Calculated properties

Q: What does r²SCAN, harmonic give for L21 Cu2ZrIn?
A: The lowest optical phonon at Γ (negative if imaginary) by r2SCAN is 132 cm⁻¹, the highest phonon at Γ without the LO shift by r2SCAN is 192 cm⁻¹, the lowest phonon among the waves that double the cell (negative if imaginary) by r2SCAN is 68 cm⁻¹, the frequency of the most imaginary phonon by r2SCAN (negative, or 0 if there is none) is 0 cm⁻¹, the top of the phonon spectrum by r2SCAN is 218 cm⁻¹ and the mean phonon frequency by r2SCAN is 138 cm⁻¹.

Q: What does HSE06 give for LiRaF3 (lithium radium fluoride) [P63/mmc] (remark: without LO-TO splitting)?
A: The highest zone-center phonon frequency is 576 cm⁻¹.

Task: estimate the r²SCAN, for the best-conducting or the mean polarisation result for silver(II) oxide [P4/mbm].
Answer: energy of the lowest plasmon for the best-conducting or the mean polarisation 1.77 eV

Task: estimate the PBEsol, quasi-harmonic to first order result for Ti5Si3N [P63/mcm].
Answer: mean linear thermal expansion at 300 K by PBEsol 8.2 10⁻⁶/K, mean linear thermal expansion from 300 to 1000 K by PBEsol 9.4 10⁻⁶/K, mean Grüneisen parameter at 300 K by PBEsol 1.57 and thermal pressure coefficient at 300 K by PBEsol 4.12 MPa/K

Q: What does HSE06 give for KSbCl2F2 [P21/m]?
A: The calculated least direct gap is 5.02 eV.

Q: What does r²SCAN+rVV10 with independent particles and HSE06's gap give for CaCdPCl [P-3m1]?
A: The electronic permittivity by independent particles is 6.12, the spread of the onset of absorption between polarisations is 0.57 eV, the limiting solar efficiency of a film 500 nm thick is 8.9 % and the absorption coefficient at 589 nm is 0.00 per μm.

Task: estimate the r²SCAN result for PbLaSe [P4/nmm].
Answer: net magnetic moment 0.00 μB per atom

Task: estimate the PBEsol, quasi-harmonic to first order result for Ca3Ag3TlP2 (calcium silver thallium phosphide) [P-62m].
Answer: mean linear thermal expansion at 300 K by PBEsol 18.6 10⁻⁶/K and mean Grüneisen parameter at 300 K by PBEsol 1.96

Q: What does r²SCAN give for the Li-Pd-Pt compound Li2PdPt [P-6m2] (wavelength: 633, thickness: 10)?
A: The least plasma energy over polarisations is 3.33 eV, the reflectance at 633 nm is 59 %, the plasmonic quality −ε1/ε2 at 633 nm is 0.81, the lightness L* is 80, the redness a* is 0.00 and the yellowness b* is 2.

Task: estimate the r²SCAN result for Sr2PdC3 [P-3m1].
Answer: density 4.16 g/cm³, energy above competing phases 14 meV/atom, cohesive energy 5.35 eV/atom and states at Fermi level 0.27 per eV per atom

Q: What does r²SCAN give for GdCo4B4 (gadolinium cobalt boride) [P42/nmc]?
A: The largest atomic moment is 6.96 μB, the magnetisation is 1.28 T, the size of the spin polarisation at Fermi level is 62 % and the lead of parallel spins over the best other order is 6 meV per magnetic atom.

Q: What does GGA-PBEsol give for the Ta-Os compound Ta2Os [I4/mmm]?
A: The resistivity at 300 K is 22.9 μΩ cm.

Q: What does r²SCAN give for LiSnSb [P4/nmm]?
A: The plasmonic quality −ε1/ε2 at 300 nm is 0.64, the reflectance at 300 nm is 49 % and the transmittance of daylight through a film 10 nm thick is 17 %.

Task: estimate the r²SCAN result for Th3C2As [P63/mmc].
Answer: formation energy -0.78 eV per atom

Task: estimate the r²SCAN+rVV10 result for strontium pyrotantalate [Cmc21].
Answer: volume 13.8 Å³ per atom
In experiments on it, the volume is 13.84 Å³/atom (diffraction).

Q: What does HSE06 give for Be2AlF7 (beryllium aluminum fluoride) [P63/m]?
A: The calculated least direct gap is 10.53 eV.

Q: What does r²SCAN give for C15 CaAl2 [Fd-3m]?
A: The phonon-limited resistivity at 300 K along the best direction in r2SCAN is 10.12 μΩ cm, the ratio of the highest to the lowest resistivity by direction in r2SCAN is 1, the phonon-limited resistivity at 77 K by Ziman's formula in r2SCAN is 0.99 μΩ cm, the rise of the phonon-limited resistivity with temperature at 300 K is 0.39 % per K, the Drude lifetime of the electrons at 300 K in r2SCAN is 13.4 fs and the plasma energy in r2SCAN is 6.01 eV.

Task: estimate the r²SCAN, for the best-conducting or the mean polarisation result for the V-Pd compound VPd2 [Immm] (remark: above a zero of ε1 at 0.88 eV that is too damped to count).
Answer: energy of the lowest plasmon for the best-conducting or the mean polarisation 9.65 eV

Task: estimate the rev-vdW-DF2 result for NaCuO (sodium copper oxide) [Cmcm].
Answer: density 3.36 g/cm³ and energy above competing phases 60 meV/atom

Q: What does G0W0 from r²SCAN give for wurtzite silicon carbide?
A: The least direct gap by G0W0 from r2SCAN is 5.40 eV and the excess of the least direct gap over the band gap by G0W0 from r2SCAN is 1.89 eV.
When SiC (cubic, F-43m) is measured, the smallest direct gap is 6.0 eV (300 K).

Q: What does GGA-PBEsol give for the Hf-Ti-Ni compound HfTiNi [Ima2]?
A: The resistivity at 300 K of a square wire 8 nm wide is 92.5 μΩ cm.

Task: estimate the r²SCAN+U result for double perovskite Ba2CoMoO6.
Answer: density 6.56 g/cm³ and energy above competing phases -36 meV/atom

Q: What does r²SCAN+rVV10 give for zinc diarsenide [P21/c]?
A: The formation energy is -0.20 eV per atom.
In the lab, it shows a formation enthalpy of -73.61 kJ/mol (emf of a molten-salt cell).

Q: What does HSE06 give for CaPbO2 [C2/c]?
A: The calculated band gap is 1.94 eV.